Calculated properties

Formula; Symmetry; Case; Theory; Remark; Theoretical band gap [eV]; experiment
intermetallic TaW2Al6; C222; -; hybrid DFT (HSE06); -; 0.00; -
C4H5ClN2O4; P21/c; under an applied pressure of 3 GPa; revPBE0; -; 5.60; -
intermetallic RuAu7; I4/mmm; -; DFT-PBEsol; -; 0.00; -
Ag2 Au1 Ba3 Mg6 Pt3; Fmm2; (010) in-plane biaxial strain of -1.5%; r2SCAN+SOC; -; 0.00; -
intermetallic LaNi; Cmcm; (001) in-plane biaxial strain of +1%; hybrid DFT (HSE06); -; 0.00; unstrained LaNi (Cmcm): band gap 0 eV (a metal, no gap)
2H-WSe2; P63/mmc; -; DFT-PBEsol; -; 0.99; band gap 1.3 eV (2H, time-resolved ARPES)
AgCuS (silver copper sulfide); Cmcm; (001) in-plane biaxial strain of -2%; hybrid DFT (HSE06); -; 0.59; unstrained AgCuS (room-temperature orthorhombic (beta), Cmc21): band gap 0.9 eV (optical diffuse reflectance)
Mo2IrO6 (molybdenum iridium oxide); P-3m1; under an applied pressure of 5 GPa; DFT (r2SCAN); not the ground state; 0.00; -
Al5 As1 P2 Sb2; R3m; R3m-type order, 21% pairs of dissimilar atoms; N12; -; 0.37; -
C6H9N3Se2; P21; -; optB88-vdW; -; 1.11; -
Cr3MnSe8 (chromium manganese selenide); R-3m; (0001) in-plane biaxial strain of -3%; hybrid DFT (HSE06); -; 0.00; -
intermetallic Co2PtNi2Al3; Pmm2; -; DFT-PBEsol; -; 0.00; -
Al4 As1 Sb3; Amm2; -; PBE0; -; 1.79; -
intermetallic PdPt3Al8; Pm-3m; -; PBEsol+SOC; -; 0.00; -
C23H11F5O2S2; P-1; at 2 GPa; HSE06+D3(BJ); doubtful: the cell isn't fully relaxed; 2.29; -
C14N2H6SeS; P1; under an applied pressure of 6 GPa; ωB97X; -; 6.34; -
TlZn2I5 (thallium zinc iodide); C2; lattice parameters set to CsZn2I5 values; HISS+SOC; -; 3.72; -
intermetallic Mo3Ir2Ni; P-6m2; -; DFT (r2SCAN); -; 0.00; -
intermetallic MnNi2In3; P4/mmm; under an applied pressure of 4.5 GPa; hybrid DFT (HSE06); -; 0.00; -
Sr3Ag2Zn2Sb4 (strontium silver zinc antimonide); P-3m1; -; optPBE-vdW; -; 0.00; -
NaBiW2S8 (sodium bismuth tungsten sulfide); C2/m; -; sX-LDA; -; 0.56; -
In3N2P; Cmc21; -; hybrid DFT (HSE06); -; 0.98; -
K3NaAg2SbBi; Pm; Pm order with 52% unlike pairs; DFT-PBEsol; doubtful: a label or description may not fit the structure that was computed; 0.87; -
Rb2SiH5F; I4mm; -; DFT (r2SCAN); -; 3.29; -